{"compound": "SnSiO₄", "space_group": "Pmma, No. 51", "system": "at 3 GPa", "method": "r²SCAN", "lattice parameter a [Å]": 5.471, "cell length b [Å]": 5.648, "cell parameter along the c axis [Å]": 8.368, "density [g/cm3]": 2.707, "average nearest-neighbor distance ⟨dNN⟩ [Å]": 1.692, "distance from oxygen to the closest atom in its first coordination shell [Å]": 1.595}
{"compound": "Ru₇Ir₃", "space_group": "P3m1, No. 156", "method": "GGA-PBE", "average volume per atom [Å3/atom]": 14}
{"compound": "HfZr₂SiO₈", "space_group": "Pmm2, No. 25", "method": "GGA-PBE", "lowest zone-centre optic mode frequency (negative when imaginary) [cm⁻¹]": -235.3}
{"compound": "GeAl₂", "space_group": "P-3m1, No. 164", "method": "GGA-PBE", "density [g/cm3]": 4.033, "average nearest-neighbor distance ⟨dNN⟩ [Å]": 2.841, "lattice parameter a [Å]": 2.956, "cell parameter along the c axis [Å]": 6.886, "average distance from the Ge site to its 12 nearest neighbors [Å]": 2.918}
{"compound": "TiIr₂NbO₈", "space_group": "Cmmm, No. 65", "system": "at 4 GPa", "method": "r²SCAN", "lattice parameter a [Å]": 6.467, "cell length b [Å]": 6.485, "cell parameter along the c axis [Å]": 6.213, "density [g/cm3]": 8.325, "average nearest-neighbor distance ⟨dNN⟩ [Å]": 1.979, "distance from titanium to the closest atom in its first coordination shell [Å]": 1.953}
{"compound": "TiSi₃C₄", "space_group": "P3m1, No. 156", "method": "PET-OMat-S (machine-learned potential)", "average volume per atom [Å3/atom]": 11}
{"compound": "As₂SeTe₂", "space_group": "R-3m, No. 166", "method": "DFT-LDA", "calculated band gap Eg [eV]": 0.2, "measured": "As2SeTe2 (amorphous): optical gap = 0.83 eV (298 K, photon energy where absorption coefficient is about 8 cm-1, optical transmission)"}
{"compound": "SnSb₂O₆", "space_group": "R3, No. 146", "system": "R3 atomic arrangement with 35% mixed pairs", "method": "DFT-LDA", "calculated band gap Eg [eV]": 0.7}
{"compound": "Ba₂Al₄AsP₃", "space_group": "P2₁, No. 4", "system": "uniaxial [100] strain of -1%", "method": "PET-OMat-S (machine-learned potential)", "average volume per atom [Å3/atom]": 25}
{"compound": "Dy2Sm3Mn3C", "space_group": "P63/mcm", "method": "GGA-PBE", "formation energy [eV atom⁻¹]": 0.2}
{"compound": "SnPbZrTiO₆", "space_group": "Imm2, No. 44", "system": "+2.4% isotropic strain within the (001) plane", "method": "GGA-PBEsol", "mh* (harmonic average over directions) [mₑ]": 0.598, "total energy per atom referenced to zero strain [meV/atom]": 9.066, "average in-plane stress (σxx + σyy)/2 (tensile > 0) [GPa]": 4.841}
{"compound": "platinum manganese", "space_group": "Pm-3m, No. 221", "method": "GGA-PBE", "remark": "not the ground state; without LO-TO splitting", "ω_max(Γ) [cm⁻¹]": 192}
{"compound": "IrPt₂NiSi₄", "space_group": "Pm, No. 6", "method": "GGA-PBEsol", "average volume per atom [Å3/atom]": 14}
{"compound": "Hf₃Co₃Ge₂Si", "space_group": "P-62m, No. 189", "method": "PET-OMat-S (machine-learned potential)", "average volume per atom [Å3/atom]": 15}
{"compound": "InNbS4", "space_group": "I-4", "method": "GGA-PBEsol", "mh* (harmonic average over directions) [mₑ]": 0.920, "Voigt–Reuss–Hill shear modulus [GPa]": 9.51, "E_VRH [GPa]": 23.18, "C11 [GPa]": 22.42, "C12 [GPa]": 2.64}
{"compound": "Sr₂TaSnO₆", "space_group": "C2/m, No. 12", "method": "GGA-PBE", "near-Fermi-level density of states (DOS, window half-width ≈ 0.2 eV) [states/eV per atom]": 0.219}
{"compound": "La2ScAlO6", "space_group": "C2/m", "method": "GGA-PBEsol", "mh* (harmonic average over directions) [mₑ]": 1.415}
{"compound": "TaZn3", "space_group": "Pm-3m", "method": "GGA-PBEsol", "average volume per atom [Å3/atom]": 14}
{"compound": "NiAs-type PtSb", "method": "GGA-PBEsol", "average volume per atom [Å3/atom]": 21, "measured": "volume = 20.20 Å³/atom (diffraction)"}
{"compound": "YMn₂Al₃", "space_group": "P6/mmm, No. 191", "method": "PET-OMat-S (machine-learned potential)", "average volume per atom [Å3/atom]": 17}
{"compound": "ScBiAl₂O₆", "space_group": "R3, No. 146", "system": "+3% isotropic strain within the (0001) plane", "method": "GGA-PBE", "lattice parameter a [Å]": 5.431, "cell parameter along the c axis [Å]": 13.15, "density [g/cm3]": 5.991, "average nearest-neighbor distance ⟨dNN⟩ [Å]": 2.004, "distance from oxygen to the closest atom in its first coordination shell [Å]": 1.920, "d_max from O to its first coordination shell [Å]": 2.386}
{"compound": "lutetium scandate", "space_group": "I4/mcm, No. 140", "method": "r²SCAN", "remark": "doubtful", "mh* (harmonic average over directions) [mₑ]": 1.027}
{"compound": "PbTiO2Se", "space_group": "P4/mmm", "method": "SevenNet-0 (machine-learned potential)", "Voigt–Reuss–Hill shear modulus [GPa]": 51.53, "E_VRH [GPa]": 134.9, "C11 [GPa]": 250.1, "C12 [GPa]": 139.7, "C13 [GPa]": 51.24, "C33 [GPa]": 147.9}
{"compound": "Hg₃SSeTe", "space_group": "P3m1, No. 156", "system": "with the lattice vectors of Cd₃SSeTe", "method": "Stillinger-Weber (force field)", "lowest zone-centre optic mode frequency (negative when imaginary) [cm⁻¹]": 35.54}
{"compound": "Zr3Fe2SiP2", "space_group": "Cmcm", "method": "GGA-PBE", "average volume per atom [Å3/atom]": 15}
{"compound": "SnGeSe₄", "space_group": "P2/m, No. 10", "system": "ε_biax = +3% in the (100) plane, all other strains zero", "method": "DFT-LDA", "average in-plane stress (σxx + σyy)/2 (tensile > 0) [GPa]": 4.063}
{"compound": "GST124", "system": "two-dimensional (2D) nanosheet", "method": "DFT-LDA", "remark": "doubtful", "ionization potential (IP) [eV]": 4.7}
{"compound": "EuGeN2", "space_group": "P3m1", "method": "SevenNet-l3i5 (machine-learned potential)", "remark": "doubtful: it relaxed to a cell whose proportions differ from the given one's by over 8%; without LO-TO splitting", "ω_max(Γ) [cm⁻¹]": 713}
{"compound": "In₃GaP₄", "space_group": "P-4m2, No. 115", "system": "ε_biax = +1.6% in the (001) plane, all other strains zero", "method": "HSE06@PBE", "calculated Eg^dir [eV]": 1.079, "measured": "In0.75Ga0.25P (P63mc): band gap = 1.6 eV (nanostructure, 10 K, photoluminescence assigned to band-to-band emission)"}
{"compound": "SbGa₂AlN₄", "space_group": "P-42m, No. 111", "method": "DFT-LDA", "near-Fermi-level density of states (DOS, window half-width ≈ 0.2 eV) [states/eV per atom]": 0.290}
{"compound": "Mg₂GeSiO₆", "space_group": "R3, No. 146", "system": "-2.4% isotropic strain within the (0001) plane", "method": "GGA-PBEsol", "lattice parameter a [Å]": 4.744, "cell parameter along the c axis [Å]": 13.81, "density [g/cm3]": 4.541, "average nearest-neighbor distance ⟨dNN⟩ [Å]": 1.832, "distance from silicon to the closest atom in its first coordination shell [Å]": 1.757, "d_max from Si to its first coordination shell [Å]": 1.828}
{"compound": "Ni3Si", "space_group": "Pm-3m", "method": "GGA-PBEsol", "density [g/cm3]": 8.142, "average nearest-neighbor distance ⟨dNN⟩ [Å]": 2.451, "lattice parameter a [Å]": 3.466, "average distance from the Si site to its 12 nearest neighbors [Å]": 2.451, "measured": "density = 7.87 g/cm³, a = 3.504 Å"}